First-principles data

| Compound | Space group | measured | Functional | Remark | Result |
|---|---|---|---|---|---|
| Bi2Sc3Te | C2/m | - | r²SCAN+rVV10 | 100% if the elements aren't told apart | Wulff area fraction of the main facet family 67 % |
| α-PbF2 | Pnma | volume 16.01 Å³/atom (diffraction) | HSE06+D3 | - | volume 15.8 Å^3/atom |